Q: What does HSE06 give for BP (Fm-3m)?
A: The density of states within about 0.2 eV of the Fermi level is 0.326 states/eV per atom and the mean Fermi velocity is 12.74 10⁵ m/s.

Q: What does PBEsol give for Ta2Co (I4/mcm, #140) (-3% equibiaxial strain in (001))?
A: The density of states within about 0.2 eV of the Fermi level is 0.797 states/eV per atom, the energy relative to the unstrained cell is 40.17 meV/atom and the mean in-plane stress, positive in tension is -14.74 GPa.

Task: estimate the PBEsol result for LuCuSi (P63mc, #186) (+2% equibiaxial strain in (0001)).
Answer: density of states within about 0.2 eV of the Fermi level 0.174 states/eV per atom, energy relative to the unstrained cell 8.953 meV/atom and mean in-plane stress, positive in tension 4.280 GPa

Task: estimate the SCAN+rVV10 result for ordered MnIn0.5Al0.5 (P4/mmm, #123).
Answer: density of states within about 0.2 eV of the Fermi level 0.690 states/eV per atom, mean Fermi velocity 3.823 10⁵ m/s, spin polarisation near the Fermi level -55.22 % and largest spin moment on one atom 3.493 μB

Q: What does HSE06 give for AgGeSb (P63mc, #186) (in the unit cell of NaGeSb)?
A: The density of states within about 0.2 eV of the Fermi level is 0.187 states/eV per atom.

Task: estimate the r2SCAN result for V5Al (Cmmm, #65) (in the unit cell of Nb5Al).
Answer: density of states within about 0.2 eV of the Fermi level 1.336 states/eV per atom

Q: What does r²SCAN+D3(BJ)-ATM give for LaAgZnGa2 (I-4m2, #119)?
A: The density of states within about 0.2 eV of the Fermi level is 0.357 states/eV per atom.

Q: What does r2SCAN give for La2Rh2Ag (P2/m, #10)?
A: The density of states within about 0.2 eV of the Fermi level is 0.520 states/eV per atom.

Q: What does r2SCAN give for Zr4CN2O (P2/m, #10)?
A: The density of states within about 0.2 eV of the Fermi level is 0.283 states/eV per atom.

Task: estimate the HISS result for Ta3W5 (Cmmm).
Answer: density of states within about 0.2 eV of the Fermi level 0.550 states/eV per atom

Q: What does LDA give for Sr2ScRuO6 (Fm-3m) (on the lattice of Ba2ScRuO6)?
A: The density of states within about 0.2 eV of the Fermi level is 0.486 states/eV per atom, the spin polarisation near the Fermi level is 14.13 % and the largest spin moment on one atom is 1.075 μB.
In experiments on unstrained Sr2ScRuO6 (P21/c), the ordered moment is 1.97 μB (for Ru, 3 K, neutron powder diffraction).

Task: estimate the LDA result for Ta4Pd (Fmmm, #69).
Answer: density of states within about 0.2 eV of the Fermi level 1.047 states/eV per atom

Q: What does LDA give for Nb2Cu3 (Immm, #71) (in the unit cell of Nb2Pd3)?
A: The density of states within about 0.2 eV of the Fermi level is 0.808 states/eV per atom.

Q: What does optB86b-vdW give for CuAu (P6/mmm, #191)?
A: The density of states within about 0.2 eV of the Fermi level is 0.318 states/eV per atom.

Q: What does HSE06 give for TiCoSi (P-62m, #189) (uniaxially strained by +2.4% along [11-20])?
A: The density of states within about 0.2 eV of the Fermi level is 0.381 states/eV per atom, the energy relative to the unstrained cell is 6.577 meV/atom and the uniaxial stress, positive in tension is 6.786 GPa.

Task: estimate the r2SCAN result for VZn5 (P2/m, #10) (in the unit cell of ZrZn5).
Answer: density of states within about 0.2 eV of the Fermi level 0.407 states/eV per atom

Task: estimate the PBEsol result for Ti4MoCu3 (P4/mmm, #123).
Answer: density of states within about 0.2 eV of the Fermi level 1.022 states/eV per atom, spin polarisation near the Fermi level -0.55 %, shear modulus (Hill average) 45.20 GPa, Young's modulus (Hill average) 123.1 GPa, elastic constant C11 201.2 GPa and elastic constant C12 140.3 GPa

Task: estimate the r²SCAN-L result for Cu3Ga2Al (P4/mmm, #123) (in the unit cell of Ni3Ga2Al).
Answer: density of states within about 0.2 eV of the Fermi level 0.314 states/eV per atom

Task: estimate the HSE06 result for Rh2CuSi (Fm-3m, #225).
Answer: density of states within about 0.2 eV of the Fermi level 0.268 states/eV per atom and mean Fermi velocity 7.730 10⁵ m/s

Task: estimate the PBEsol result for Zn3Ga5 (R-3m, #166).
Answer: density of states within about 0.2 eV of the Fermi level 0.341 states/eV per atom

Task: estimate the LDA result for Nb2MoRu4Rh (P4/mmm, #123).
Answer: density of states within about 0.2 eV of the Fermi level 1.060 states/eV per atom

Q: What does r²SCAN+SOC give for Ta3MoSi2 (Fmm2)?
A: The density of states within about 0.2 eV of the Fermi level is 0.700 states/eV per atom.

Task: estimate the LDA result for TiGe3 (I4/mmm).
Answer: density of states within about 0.2 eV of the Fermi level 0.603 states/eV per atom and mean Fermi velocity 4.660 10⁵ m/s

Task: estimate the OFR2 result for La2Rh2Sb (Immm, #71).
Answer: density of states within about 0.2 eV of the Fermi level 0.503 states/eV per atom